Zn2SiSe4 in I-42m by DFT-HSE06 -> calculated E_g (direct) 3.31 eV
cubic Gd3In5O12 (gadolinium indium oxide) in Ia-3d by DFT-r2SCAN -> ρ_calc 7.33 g/cm³, energy above the convex hull of competing phases 82 meV atom⁻¹, E_coh 5.38 eV per atom
cubic perovskite BaMoO3 in Pm-3m by DFT-r2SCAN -> ρ_calc 7.01 g/cm³, energy above the convex hull of competing phases -24 meV atom⁻¹, E_coh 5.88 eV per atom, DOS at E_F 0.31 per eV per atom; vs measured: density = 7.08 g/cm³ (cubic perovskite, theoretical density)
Ca7SnN6 in Ibam by DFT-HSE06 -> calculated band gap 2.09 eV
Bi3Al5O12 in Ia-3d by DFT-r2SCAN -> ρ_calc 6.86 g/cm³, energy above the convex hull of competing phases 59 meV atom⁻¹, E_coh 5.46 eV per atom
HfZr26P27 in Fm-3m by DFT-r2SCAN -> calculated band gap 0.00 eV
orthorhombic Zr5Rh2In4 intermetallic in Pbam, (170) face by DFT-r2SCAN -> E_surf 1.74 J/m2
tetragonal Pd8In2S (palladium indium sulfide) in P4/mmm by DFT-r2SCAN -> modulus of elasticity in shear 49 GPa, modulus of elasticity in tension 134 GPa
rhombohedral Sr2LaN2 (strontium lanthanum nitride) in R-3m by r2SCAN+rVV10 -> volume 24.8 Å³ per atom
orthorhombic AgBiCl2S in Cmcm by DFT-HSE06 -> calculated band gap 2.03 eV
SrCu2GeS4 in I-42m, (001) surface by DFT-r2SCAN -> E_vac − E_VBM 5.33 eV
cubic Fe7Pt intermetallic in Im-3m by DFT-r2SCAN -> ρ_calc 9.84 g/cm³, energy above the convex hull of competing phases 9 meV atom⁻¹, E_coh 4.91 eV per atom, DOS at E_F 0.33 per eV per atom
orthorhombic Mg3PdCu intermetallic in Cmcm by DFT-PBEsol -> ρ_calc 4.83 g/cm³, energy above the convex hull of competing phases 45 meV atom⁻¹, DOS at E_F 0.32 per eV per atom
orthorhombic K2Zn3Se4 (potassium zinc selenide) in Ibam by DFT-HSE06 -> calculated E_g (direct) 3.08 eV; vs measured: K2Zn3Se4 (P2/c): band gap = 2.97 eV (powder, diffuse reflectance)
Pu2B3C2 in Cmmm by DFT-r2SCAN -> modulus of elasticity in shear 84 GPa, modulus of elasticity in tension 211 GPa
double perovskite CdO6Sr2Te by DFT-r2SCAN -> magnetization M 0.00 μB/atom
monoclinic Ag3SnP7 (silver tin phosphide) in P2_1/m by a search for surface states (r2SCAN) -> calculated E_g(surface, semilocal) 0.55 eV
rhombohedral K4MgBr6 (potassium magnesium bromide) in R-3c by DFT-HSE06 -> calculated band gap 5.31 eV
ZrTaNi6 in P-6m2 by DFT-r2SCAN -> volume 12.4 Å³ per atom
orthorhombic AsS3Sb in Pnma by DFT-HSE06 -> calculated band gap 1.96 eV; vs measured: AsS3Sb (amorphous): optical gap = 1.87 eV (film, 298 K, indirect allowed Tauc fit, after 532 nm laser illumination, optical transmission)
Nb36OsSi23 in Pmm2, (001) surface by DFT-r2SCAN -> E_surf 2.46 J/m2
monoclinic Ge2Lu2O7 in C2/m by DFT (LDA) -> ρ_calc 6.99 g/cm³, energy above the convex hull of competing phases 86 meV atom⁻¹
orthorhombic InS3Sb in Pnma, scheme: MBD-FI, parts: chains by HSE06+MBD-FI (on r2SCAN+rVV10's structures) -> interchain binding energy (HSE06+MBD-FI) 393 meV/Å
(001) monoclinic Ag2CdGeSe3Te surface in Cm by r2SCAN+rVV10 -> E_surf 0.35 J/m2
Pd6S in P4/mmm by DFT-r2SCAN -> volume 15.2 Å³ per atom
orthorhombic GePt by r2SCAN, for its lowest face -> specific surface energy 0.96 J/m2, electron work function 4.80 eV
Zr2SnC MAX phase in P63/mmc by DFT-r2SCAN -> volume 18.1 Å³ per atom
monoclinic CuGa2O12Se4 in P2_1/c by r2SCAN+U+rVV10 -> ρ_calc 4.61 g/cm³, energy above the convex hull of competing phases -15 meV atom⁻¹
monoclinic K3Al2As3 (potassium aluminum arsenide) in P2_1/m by r2SCAN+rVV10 -> modulus of elasticity in shear 10 GPa, modulus of elasticity in tension 25 GPa
Nb7Rh in R-3m by DFT-r2SCAN -> modulus of elasticity in shear 64 GPa, modulus of elasticity in tension 173 GPa
monoclinic Ta2NbS6 (tantalum niobium sulfide) in C2/m by DFT-r2SCAN -> volume 21.0 Å³ per atom
orthorhombic IrS2 (iridium sulfide) in Pnma by DFT-r2SCAN -> ρ_calc 8.43 g/cm³, energy above the convex hull of competing phases -50 meV atom⁻¹, E_coh 4.86 eV per atom; vs measured: density = 8.43 g/cm³ (298 K), cohesive energy = 4.77 eV per atom